DFT results

1. SrPb4Se2S3 [Immm]: PBEsol average volume per atom 27.1 Å³/atom
2. Al4AsSbBi2 [P2/m]: N12 average volume per atom 22.2 Å³/atom
3. thortveitite-type dizinc pyrophosphate: GAM average volume per atom 11.3 Å³/atom; vs lab value: Zn2P2O7 (C2/c): volume 11.02 Å³/atom (350 K, diffraction)
4. MgTe (magnesium telluride) [R-3m]: PET-MAD-S 1.6+D3(BJ) (machine-learned potential) average volume per atom 32.3 Å³/atom; vs lab value: MgTe (P63mc): volume 33.00 Å³/atom (diffraction)
5. MgCdZnS3 [R3m], uniaxially strained by -1% along [11-20]: PBEsol average volume per atom 22.0 Å³/atom
6. LaPt2Ge2 [I4/mmm]: r²SCAN+rVV10+SOC average volume per atom 19.4 Å³/atom
7. La4RuAu [Cmmm]: PBEsol average volume per atom 33.8 Å³/atom
8. MnZnSi [P4/nmm]: HSE06 (remark: not the ground state; doubtful: the cell isn't fully relaxed) average volume per atom 15.7 Å³/atom
9. BaCd2Ge2 [Fmmm]: PBEsol average volume per atom 24.3 Å³/atom; vs lab value: BaCd2Ge2 (I4/mmm): volume 25.03 Å³/atom (298 K, diffraction)
10. SrZnPd4 [Cmmm]: r²SCAN+SOC average volume per atom 18.2 Å³/atom
11. MgScNO [P4/mmm], uniaxially strained by +1.2% along [001]: SCAN average volume per atom 10.6 Å³/atom
12. Hf3C2N [P-3m1]: PBEsol average volume per atom 12.0 Å³/atom